| formula | symmetry | system | method | remark | result | expt. |
|---|---|---|---|---|---|---|
| MnGeS2 | C2/m | -1.5% biaxial strain in the (001) plane | DFT (PBE) | - | largest single-site spin moment (m_max) 4.171 μ_B; energy relative to the unstrained structure 3.217 meV per atom; avg. in-plane stress (+ = tension) -1.748 GPa | - |
| CaEuAl8 | Cmmm, No. 65 | on the lattice of SrEuAl8 | DFT (PBE) | - | largest single-site spin moment (m_max) 6.551 μ_B | - |
| Ba2CrSi2O8 | P4bm, No. 100 | - | WC | - | largest single-site spin moment (m_max) 1.888 μ_B | - |
| nickel tungstate | P2/c, No. 13 | +2% uniaxial strain along [100] | r2SCAN+rVV10 | not the ground state | largest single-site spin moment (m_max) 1.651 μ_B | NiWO4 (P2/c): ordered moment 2.25 μB (for Ni, by neutron diffraction, on a single crystal) |
| CrTiCN | R3m, No. 160 | -3% biaxial strain in the (0001) plane | DFT (PBEsol) | doubtful | largest single-site spin moment (m_max) 0.653 μ_B | - |
| ScBi2FeO6 | R3 | +0.75% biaxial strain in the (0001) plane | DFT (PBEsol) | not the ground state | largest single-site spin moment (m_max) 3.685 μ_B; energy relative to the unstrained structure 1.251 meV per atom; avg. in-plane stress (+ = tension) 2.133 GPa | - |
| Cr6OsO12 | R-3, No. 148 | - | r2SCAN meta-GGA | - | largest single-site spin moment (m_max) 2.900 μ_B | - |
| Ba2LaRuO6 | R-3, No. 148 | - | DFT (PBEsol) | - | largest single-site spin moment (m_max) 1.945 μ_B | Ba2LaRuO6 (P-1): ordered moment 1.96 μB (powder, for Ru, neutron diffraction) |
| CdNiCl4 | C2/m, No. 12 | +2.4% uniaxial strain along [010] | DFT-LDA | - | largest single-site spin moment (m_max) 1.378 μ_B; energy relative to the unstrained structure 2.567 meV per atom; stress along the uniaxial loading direction (positive for tension) 1.672 GPa | - |
| rutile nickel(II) fluoride | - | +1.6% biaxial strain in the (001) plane, other dimensions held | DFT (PBEsol) | - | largest single-site spin moment (m_max) 1.622 μ_B; energy relative to the unstrained structure 3.369 meV per atom; avg. in-plane stress (+ = tension) 3.879 GPa | unstrained NiF2 (P42/mnm): ordered moment 1.99 μB (for Ni, at a low temperature) |
| CaNi4O8 | R-3m, No. 166 | -1.2% biaxial strain in the (0001) plane | DFT (PBE) | - | largest single-site spin moment (m_max) 1.270 μ_B; energy relative to the unstrained structure 3.513 meV per atom; avg. in-plane stress (+ = tension) -3.395 GPa | - |
| K3Ni2F9 | P63/mmc, No. 194 | - | PBE+U | - | largest single-site spin moment (m_max) 2.290 μ_B | - |
| GdYbAl2O6 | P-3m1, No. 164 | - | HSE06 hybrid DFT | 4f moments left out | largest single-site spin moment (m_max) 6.835 μ_B | - |
| LiSrTiH6 | F-43m, No. 216 | -1% uniaxial strain along [111] | HSE06 hybrid DFT | doubtful: the cells may be in different spin or electronic states, so their differences needn't come from the stated change | largest single-site spin moment (m_max) 0.852 μ_B | - |
| rutile-type chromium dioxide | - | - | DFT (PBE) | doubtful | largest single-site spin moment (m_max) 2.108 μ_B | - |
| KBa4Fe10As10 | I4/m, No. 87 | - | DFT (PBE) | - | largest single-site spin moment (m_max) 1.610 μ_B | Ba0.8K0.2Fe2As2 (alloy, Fmmm): ordered moment 0.652 μB (for Fe, 1.7 K, neutron powder diffraction) |
| monoclinic CuF2 | P21/c | -4.5% uniaxial strain along [001] | PBE+D3 | not the ground state | largest single-site spin moment (m_max) 0.726 μ_B | unstrained CuF2 (monoclinic distorted rutile, P21/c): ordered moment 0.75 μB (for Cu, neutron powder diffraction) |
| AgTiV2O6 | Cm | - | rev-vdW-DF2 | - | largest single-site spin moment (m_max) 1.344 μ_B | - |
| CaCeFe2O6 | R32, No. 155 | - | DFT (PBEsol) | - | largest single-site spin moment (m_max) 2.518 μ_B | - |
| V3CuP4O16 | Pm, No. 6 | - | r2SCAN meta-GGA | - | largest single-site spin moment (m_max) 1.860 μ_B | - |
| elpasolite Cs2KCrF6 | - | - | PBE+U | - | largest single-site spin moment (m_max) 2.910 μ_B | - |
| inverse trirutile Cr2WO6 | - | - | r2SCAN meta-GGA | - | largest single-site spin moment (m_max) 2.870 μ_B | ordered moment 2.14 μB (for Cr, 4.2 K) |
| HfVO4 | P-4m2, No. 115 | - | HSEsol | - | largest single-site spin moment (m_max) 1.028 μ_B | - |
| NaSc2FeO6 | R-3, No. 148 | - | DFT-LDA | - | largest single-site spin moment (m_max) 2.295 μ_B; harmonic average of the effective mass of holes over crystal directions 3.008 mₑ | - |